| crystal | symmetry | theory | remark | result | experimental value |
|---|---|---|---|---|---|
| tetragonal KCuF3 | I4/mcm | r2SCAN+D4 | without LO-TO splitting | highest Γ-point phonon frequency 499 cm^-1 | - |
| Cl3 Er1 | C2/m | r2SCAN+D3 | - | formation enthalpy -2.68 eV atom⁻¹ | formation enthalpy -970 kJ/mol (298 K) |
| 1T-TiSe2 | P-3m1 | LAK | without LO-TO splitting | highest Γ-point phonon frequency 297 cm^-1 | - |
| Ce1 P2 S7 Tl2 | P2_1/c | PBEsol | - | formation enthalpy -0.73 eV atom⁻¹ | - |
| As2 Cd4 I3 | Pa-3 | r2SCAN+rVV10 | - | formation enthalpy -0.45 eV atom⁻¹ | - |
| tetragonal Mn2B | I4/mcm | PBE | in its own antiferromagnetic order | magnetic moment 0.00 Bohr magnetons per atom | - |
| rock-salt VO | Fm-3m | optB88-vdW | - | calculated minimum direct band gap 0.80 eV | - |
| anglesite (PbSO4) | Pnma | PBE+D3 | D3 may have made this false | a 8.572 Å; unit cell dimension b 5.466 Å; unit-cell parameter c 7.060 Å | a = 8.48 Å (synchrotron powder XRD, on the paper's own axes) |
| Cs2 I6 Te1 | Fm-3m | PBEsol | - | volume 43.4 Å³/atom | - |
| Ba2YInTe5 | Cmc21 | HSEsol | - | a 4.507 Å; unit cell dimension b 20.065 Å; unit-cell parameter c 14.066 Å | a = 4.514, b = 20.087, c = 14.093 Å (153 K, diffraction, on the paper's own axes) |
| NaClO3 | P213 | PBE+D3 | - | total (electronic + ionic) dielectric constant 5.3 | static permittivity 5.76 (301 K, at 1 kHz, constant stress) |
| hexagonal close-packed Lu | - | PBE+D3 | - | longitudinal sound velocity 3.05 km/s; vT 1.84 km/s; Debye temperature TD 200 K | longitudinal speed of sound 2.765 km/s (293 K), transverse speed of sound 1.574 km/s (293 K), Debye temperature 166 K (298 K) |
| chalcostibite CuSbS2 | - | PBE0 | - | calculated bandgap energy 2.30 eV | optical gap 1.5 eV (surface oxidised to antimony oxide, optical measurements) |
| EuIrGe3 | I4mm | rVV10 | - | spin magnetic moment μS on the europium atom 6.70 Bohr magnetons | - |
| CsDyZnTe3 | Cmcm | PBE+D3 | - | a 4.353 Å; unit cell dimension b 16.709 Å; unit-cell parameter c 11.531 Å | a = 4.384, b = 16.709, c = 11.619 Å (153 K, diffraction, on the paper's own axes) |
| Pb3 Sc5 | P6_3/mcm | PBE | - | formation enthalpy -0.47 eV atom⁻¹ | formation enthalpy -490.4 kJ/mol (high-temperature direct synthesis calorimetry) |